1. Ca₀.₂₄₄Pb₀.₇₅₆Se (Fm-3m, #225), random mixed crystal: r2SCAN+rVV10 mean atomic volume 28.3 Å^3/atom
2. Ni₀.₅₂₄Mg₁.₄₇₆Si (Fm-3m, #225), random mixed crystal: r2SCAN meta-GGA (remark: The cell didn't keep the structure that is given, since its atoms moved up to 1.8 Å from their sites, so its values are those of a distorted form) mean atomic volume 18.4 Å^3/atom
3. KAgHfTe2Se (P21/m): r2SCAN+rVV10 mean atomic volume 28.3 Å^3/atom
4. Co₂Fe₀.₂₅Mn₀.₇₅Al (Fm-3m, #225), random mixed crystal: r2SCAN meta-GGA mean atomic volume 11.3 Å^3/atom
5. V₄SiC₂ (Cmcm, #63): r2SCAN meta-GGA mean atomic volume 10.8 Å^3/atom
6. Ca2TiSiO6 (Fm-3m): r2SCAN meta-GGA mean atomic volume 10.2 Å^3/atom; vs expt.: volume = 10.17 Å³/atom (diffraction)
7. CdNpCl₆ (C2/m, #12): r2SCAN+rVV10 mean atomic volume 27.4 Å^3/atom
8. Hf3Ge1.5Si0.5 (P4/mbm), random alloy: r2SCAN meta-GGA mean atomic volume 18.5 Å^3/atom
9. Cu₂Nb₈O₂₁ (C2/m, #12): r2SCAN meta-GGA mean atomic volume 11.0 Å^3/atom; vs expt.: volume = 10.94 Å³/atom (223 K, diffraction)
10. Pd0.492Al0.508 (Fm-3m), random alloy: r2SCAN meta-GGA mean atomic volume 14.8 Å^3/atom
11. SrAlIn₃ (I4/mmm, #139), random mixed crystal: r2SCAN meta-GGA mean atomic volume 27.3 Å^3/atom
12. AlSb0.636P0.364 (F-43m), random alloy: r2SCAN+rVV10 mean atomic volume 25.6 Å^3/atom
13. SrEr₂S₄ (Pnma, #62): r2SCAN meta-GGA mean atomic volume 24.0 Å^3/atom
14. RbTaOBr₄ (C2, #5): r2SCAN+rVV10 mean atomic volume 27.7 Å^3/atom
15. Sn₀.₂₅Mo₀.₇₅Ni₃ (Pmmn, #59), random mixed crystal: r2SCAN meta-GGA mean atomic volume 11.8 Å^3/atom
16. Lu6Ge4O17 (P2/c): r2SCAN meta-GGA mean atomic volume 13.6 Å^3/atom; vs expt.: volume = 13.47 Å³/atom (diffraction)
17. Bi₃InO₆ (R-3, #148): r2SCAN meta-GGA mean atomic volume 16.6 Å^3/atom
18. Ge3Sb4O12 (I-43d): r2SCAN meta-GGA mean atomic volume 15.5 Å^3/atom
19. LaPd₀.₅Cu₁.₅Si₂ (I4/mmm, #139), random mixed crystal: r2SCAN meta-GGA mean atomic volume 17.4 Å^3/atom
20. Ca₀.₃₇₅Gd₀.₆₂₅TiO₃ (Pnma, #62), random mixed crystal: r2SCAN+U mean atomic volume 11.6 Å^3/atom
21. NaGa₂PaBr₈ (P2/m, #10): r2SCAN+rVV10 mean atomic volume 33.9 Å^3/atom
22. inverse spinel nickel aluminum oxide (Imma, #74): r2SCAN+U mean atomic volume 9.5 Å^3/atom
23. Sc₀.₅Hf₀.₅B₂ (P6/mmm, #191), random mixed crystal: r2SCAN meta-GGA mean atomic volume 9.9 Å^3/atom
24. Ag2MgGeS4 (Pmn21): r2SCAN meta-GGA mean atomic volume 22.4 Å^3/atom
25. Pb0.622Cd0.378S (Fm-3m), random alloy: r2SCAN+rVV10 mean atomic volume 23.9 Å^3/atom
26. ZnSnP₀.₅As₁.₅ (I-42d, #122), random mixed crystal: r2SCAN+rVV10 mean atomic volume 24.3 Å^3/atom
27. Bi₄InTe₇ (P-3m1, #164): r2SCAN+rVV10 mean atomic volume 34.0 Å^3/atom
28. Tl₃As₂Br₉ (Cm, #8): r2SCAN+rVV10 mean atomic volume 31.1 Å^3/atom
29. V0.75La0.25Pd3 (Pm-3m), random alloy: r2SCAN meta-GGA mean atomic volume 15.6 Å^3/atom
30. SrSb₂ (P2₁/m, #11): r2SCAN+rVV10 mean atomic volume 31.8 Å^3/atom
31. AgSc₀.₅Al₀.₅O₂ (R-3m, #166), random mixed crystal: r2SCAN meta-GGA mean atomic volume 12.3 Å^3/atom
32. Hf5S8 (R-3m): r2SCAN meta-GGA mean atomic volume 20.4 Å^3/atom